formula; space group; case; method; remark; result; experiment
YSeF; P-6m2; As substituting for Se, 25% As; WC; -; "calculated widest gap near the Fermi level 0.761 eV; calculated gap between filled and empty levels 0.000 eV"; -
Ba3CaF8; I4/mmm; neutral Ca-on-Ba antisite (site 2 of 2), 24-atom cell, from the pure elements; DFT-PBEsol; doubtful: it relaxed to a cell whose proportions differ from the given one's by over 8%; formation energy 0.19 eV; -
Cd₂HgTe₃; Cm, monoclinic; -; DFT-r2SCAN; -; "lattice constant a 17.18 Å; lattice constant b 4.643 Å; lattice constant c 11.05 Å"; -
BaNiO₃; P6₃mc, hexagonal; -; PBEsol+DMFT; -; "largest lasting moment of a d shell in the paramagnet 0.019 μB; largest instantaneous moment of a d shell 1.181 μB"; -
Ruddlesden–Popper Ba₃Sn₂O₇; -; iron substitutional on tin (FeSn), 1/4 substitution; DFT-r2SCAN; -; substitution energy 1.70 eV; -
(001) rock-salt CeO surface; -; 7.4 Å thick film; GAM; -; calculated band gap 0.00 eV; -
(100) Ga₄Al₂AsSb₅ surface; C2, monoclinic; 19.2 Å thick film; HSE12s; -; calculated smallest direct gap 1.115 eV; -
ilmenite-type SnTiO₃; -; -; rVV10; -; calculated band gap 1.30 eV; band gap 1.82 eV (powder, diffuse reflectance)